DFT results

According to PBE0, mullite-type BiMn2O5 has an incompressibility of 141 GPa. In experiments on it, the bulk modulus is 138 GPa (synchrotron powder XRD in diamond anvil cell).
At the PBE level, NaO3Os (space group Pnma, no. 62) shows an incompressibility of 153 GPa. Experiment gives NaO3Os (Pnma) a bulk modulus of 152 GPa (orthorhombic perovskite, synchrotron XRD compression to 41 GPa).
At the r2SCAN+D4 level, ErPdSb (space group F-43m) shows an incompressibility of 103 GPa.
According to rVV10, half-Heusler HfNiSn (space group F-43m, no. 216) has an incompressibility of 124 GPa.
According to PBEsol, NaCl-type SrTe has an incompressibility of 36 GPa. In the lab, SrTe (Fm-3m) shows a bulk modulus of 40 GPa.
According to RPBE, cubic Hf3N4 (space group I-43d, no. 220) has an incompressibility of 175 GPa. Measurements on it find a bulk modulus of 227 GPa (powder, compression measurements).
At the PBE level, hexagonal CrH (space group P63/mmc) shows an incompressibility of 249 GPa. As measured, it has a bulk modulus of 248 GPa (298 K, DAC XRD compression).
At the HSE06+D3, Reuss's bound, as under hydrostatic pressure level, otavite (CdCO3) (space group R-3c) shows an incompressibility of 101 GPa. Measurements on it find a bulk modulus of 97 GPa (calcite structure, powder, 300 K, high-pressure energy-dispersive XRD).
According to r2SCAN0, SmAlO3 (space group Pnma) has an incompressibility of 210 GPa. In the lab, it shows a bulk modulus of 198 GPa (perovskite, isotropic aggregate).
At the r2SCAN level, α-ClCs shows an incompressibility of 18 GPa. When ClCs (Pm-3m) is measured, the bulk modulus is 18.27 GPa (cesium chloride, single crystal, from stiffness constants).
According to HSEsol, O3ScSm (space group Pnma, no. 62) has an incompressibility of 188 GPa.
At the MS2 level, 3C-CSi (space group F-43m, no. 216) shows an incompressibility of 229 GPa. In experiments on it, the bulk modulus is 227 GPa (3C, Raman).